First-principles data

HfSnS4 [Pc] | DFT-PBEsol | cell volume per atom 19.9 Å³ per atom
CdI2-type hafnium disulfide | DFT (LDA) | cell volume per atom 20.6 Å³ per atom
B3PN2 [Cmc21] | DFT-PBE | cell volume per atom 7.7 Å³ per atom
As$_2$BaMoO$_8$ [C2/m] | DFT-PBEsol | cell volume per atom 15.1 Å³ per atom
silver indium selenide [P4/nmm] | DFT-PBEsol | cell volume per atom 21.9 Å³ per atom [measured: AgInSe2 (I-42d): volume = 27.27 Å³/atom (diffraction)]
As2Sb2SeS2Te3 [P-1] | PBE+D3(BJ) | cell volume per atom 26.3 Å³ per atom
Cd$_2$Se$_3$Zn [I-4m2] | DFT-PBE | cell volume per atom 27.4 Å³ per atom
BGaSiTi$_6$ [P-6] | DFT-r2SCAN | cell volume per atom 14.9 Å³ per atom